Compound, Symmetry, System, Theory, Remark, Formation energy from the elements [eV per atom], expt.
MAX-phase V2GeC, -, -, revTPSS, -, -0.60, -
alpha-zirconium monosilicide, "Pnma, orthorhombic", -, r2SCAN+D3, -, -1.02, "formation enthalpy = -37 kcal/mol (FeB type, 298 K)"
La3CuGeSe7, P63, -, B3LYP, -, -1.62, -
TlSe-type thallium monosulfide, -, -, optB86b-vdW, -, -0.25, "formation enthalpy = -52.72 kJ/mol, or -0.2732 eV/atom (298 K)"
cubic Laves phase Ru2La, -, -, optB86b-vdW, -, -0.10, -
chalcocyanite (copper sulphate), -, -, B3LYP, -, -1.16, formation enthalpy = -184.36 kcal/mol (chalcocyanite)
ScNi2, Fd-3m, -, revPBE, -, -0.51, "formation enthalpy = -0.4457 eV/atom (powder, direct synthesis calorimetry)"
C14 Mn2Sc, -, -, B3LYP, -, -0.06, -
orthorhombic ZnCs2Ge3Te8, "P2_12_12_1, orthorhombic", -, B3LYP, it relaxed far from the starting structure, -0.53, -
A-type praseodymium sesquioxide, -, -, DFT-r2SCAN, -, -3.58, "formation enthalpy = -432.5 kcal/mol (hexagonal, 298 K)"
CsCl-type IrSc, -, -, DFT-PBE, -, -1.02, "formation enthalpy = -180 kJ/mol (give or take 0.031, by direct synthesis calorimetry)"
β-pyrochlore Os2KO6, -, -, optB86b-vdW, -, -1.33, -
trigonal Mn2SrAs2, "P-3m1, trigonal", -, r2SCAN0, -, -1.09, -
chalcopyrite zinc silicon diphosphide, -, -, r2SCAN0, -, -0.44, formation enthalpy = -123.9 kJ/mol
ZrCl4, P2/c, -, DFT-PBEsol, -, -1.86, "formation enthalpy = -980.5 kJ/mol (single crystal, 298 K)"
A15 IrCr3, -, -, revPBE, -, -0.08, -
trigonal RbFeMo2O8 (rubidium iron molybdate), "P-3m1, trigonal", -, vdW-DF-cx, -, -1.91, -
CeB6, Pm-3m, -, revTPSS, -, -0.53, formation enthalpy = -81 kcal/mol (298 K)
rock-salt hafnium monocarbide, "Fm-3m, cubic", -, DFT-HSE06, -, -1.03, "formation enthalpy = -209.6 kJ/mol, or -1.086 eV/atom"
Sc5Ge3, P63/mcm, -, HSEsol, -, -0.96, -
rock-salt neodymium mononitride, -, -, rVV10, -, -1.46, "formation enthalpy = -327 kJ/mol, or -1.69 eV/atom (rock salt)"
LaAgSb2, P4/nmm, -, r2SCAN+rVV10, -, -0.86, -
SiS2-type beryllium dichloride, -, on the r2SCAN+rVV10 structure, RPA, -, -1.67, "formation enthalpy = -490.8 kJ/mol (orthorhombic, 298 K)"
RbSc(SeO3)2, P63mc, -, HSEsol, -, -1.86, -
orthorhombic germanium(II) sulfide, "Pnma, orthorhombic", -, rVV10, -, -0.36, formation enthalpy = -69 kJ/mol (298 K)
defect chalcopyrite mercury gallium sulfide, -, -, RPBE, -, -0.47, -
rhombohedral OsCa3LiO6, "R-3c, rhombohedral", -, DFT (LDA), -, -2.62, -
monoclinic La2Ti2O7 (lanthanum dititanate), "P2_1, monoclinic", -, DFT-HSE06, -, -3.49, -
Ba3ZnSb2O9, P63/mmc, -, r2SCAN+D4, -, -2.37, -
hexagonal CsMnBr3 (cesium manganese tribromide), "P6_3/mmc, hexagonal", -, r2SCAN+D3, -, -1.63, -
hexagonal MnPtGa, P63/mmc, -, DFT-PBEsol, -, -0.39, -
cubic MnRu2Ge, "Fm-3m, cubic", -, revTPSS, -, -0.35, -